crystal, space group, case, expt., theory, remark, calculated E_gap [eV]
ordered In₀.₂₅Al₀.₇₅P₀.₇₅As₀.₂₅, "Pmm2, orthorhombic", -, -, r2SCAN meta-GGA, -, 1.72
KY2NbO6, R3, -, -, DD-RSH-CAM, -, 6.90
HfWSe2Te2, P3m1, -, -, HISS, -, 0.00
Ag5Sn, R32, -, -, HSE06 hybrid DFT, -, 0.00
GaCuNi₂, "P4/mmm, tetragonal", using the Pt₂CuGa cell parameters, -, r²SCAN+rVV10, -, 0.00
Sn₇Se₅Te₂, "R-3m, rhombohedral", applied [11-20]–[0001] shear of +6.75%, -, MS2, -, 0.00
Co₂AuLa, "R3m, rhombohedral", -, -, HSE06 hybrid DFT, doubtful: it relaxed to a cell whose proportions differ from the given one's by over 8%, 0.00
MgLu2HfO6, R-3, on the lattice of MgLa2HfO6, -, HSE06 hybrid DFT, -, 5.30
ordered In₀.₂₅Ga₀.₇₅Sb, "I-42m, tetragonal", -, "In0.25Ga0.75Sb (alloy, F-43m): band gap = 0.5 eV (polycrystal, 300 K, electrical and optical)", HSE06 hybrid DFT, -, 0.53
Ta₂Ba₂O₇, "Imma, orthorhombic", applied [001]–[010] shear of +1.2%, -, GW (G₀W₀@HSE06), -, 4.93
Nb2O5, C2/m, +2% uniaxial strain along [001], unstrained Nb2O5 (U3O8 type): band gap = 3.3 eV, HSE12s, -, 4.27
ordered Al₀.₂₅Ga₀.₇₅Y, "P4/mmm, tetragonal", -, -, HSE06 hybrid DFT, -, 0.00
Hf₂Si (dihafnium silicide), "I4/mcm, tetragonal", uniaxially strained by +2% along [110], -, DFT (PBEsol), -, 0.00
ordered In₀.₂Sc₀.₂Al₀.₆N, "R3m, rhombohedral", uniaxially strained by +2.4% along [0001], -, HSE12, -, 2.91
AlGa₂PtLa, "Imm2, orthorhombic", -, -, HISS+SOC, -, 0.00
CaFeOSe, P21, -, "CaFeOSe (orthorhombic layered, corner-shared FeSe2O2 tetrahedra, Pnma): band gap = 1.83 eV (single crystal, 300 K, single-crystal optical absorption)", HSE06 hybrid DFT, -, 2.89
open-framework elemental silicon (Si24), -, uniaxially strained by +1.6% along [010], "unstrained Si (Cmcm): band gap = 1.29 eV (powder, optical absorption edge)", DD-r²SCANH, -, 1.13
Al₄N₂PSb, "Cm, monoclinic", -, -, DFT-LDA, -, 0.00
HfTiRuPtSb2, Cc, "+2.4% uniaxial strain along [010], other dimensions held", -, HSE06 hybrid DFT, -, 1.45
ordered Cs₀.₅K₀.₅NaS, "P4mm, tetragonal", -, -, mBJ, -, 4.62
CaSiF₆ (calcium fluosilicate), "R-3, rhombohedral", -, -, HSE06 hybrid DFT, -, 10.16
Al₃CuMo₄, "P3m1, trigonal", -, -, r²SCAN+SOC, -, 0.00
Zr₂ScMgN, "P4/mmm, tetragonal", -, -, HSE06 hybrid DFT, -, 0.00
In2GaP3, I-4m2, -, -, evGW@r²SCAN, -, 1.78